DFT results

[r2SCAN+rVV10] YC6Te2 (space group P-3m1): mean atomic volume = 18.7 Å³/atom
[PBEsol+DMFT at 600 K] KFeO3 (space group Fd-3m), double counting: following, kelvin: 600: share of the density of states projected onto magnetic ions at the poorer gap edge in dynamical mean-field theory (0 if there is no gap or a wide band sets it) = 19 %
[r2SCAN+U] Mn4NaO8 (space group P4_2/m) (remark: the magnetic order is undecided): net spin moment = 0.00 μ_B/atom
[DD-RSH-CAM with spin-orbit coupling] Rb3AgC4 (space group R-3m): calculated band gap Eg = 5.87 eV
[r2SCAN with spin-orbit coupling in second variation] OsMnBiO6 (space group P312): r2SCAN orbital moment on the atom with the largest magnetic moment = -0.022 Bohr magnetons
[DFT-HSE06] brownmillerite Sr2In2O5 (space group Ima2): calculated band gap Eg = 2.30 eV
[r2SCAN+U] FeBa3O5 (space group Ibam): mean atomic volume = 17.3 Å³/atom
[DFT-r2SCAN] strontium perchlorate (space group Fddd): mean atomic volume = 12.7 Å³/atom [experiment: Sr(ClO4)2 (Pbca): volume 14.79 Å³/atom (298 K, diffraction)]
[r2SCAN+rVV10] CaThI6 (space group P-31c): net spin moment = 0.00 μ_B/atom
[DFT-r2SCAN] HfCuTlS3 (space group Cmcm): formation energy per atom = -1.17 eV per atom
[r2SCANh] Rb2MnF4 (space group I4/mmm): mean atomic volume = 17.5 Å³/atom
[DFT-HSE06] PSI3 (space group R3m): calculated band gap Eg = 2.26 eV
[DFT-r2SCAN] Ni2TiMgSb2 (space group R3m): mean atomic volume = 17.6 Å³/atom
[DFT-PBE] LuLiAs (space group P4/nmm): mean atomic volume = 18.8 Å³/atom
[DFT-r2SCAN] AgRhSr2 (space group Fm-3m): calculated band gap Eg = 0.00 eV
[DFT-r2SCAN] Nb2SrBa3O9 (space group P-3m1): net spin moment = 0.00 μ_B/atom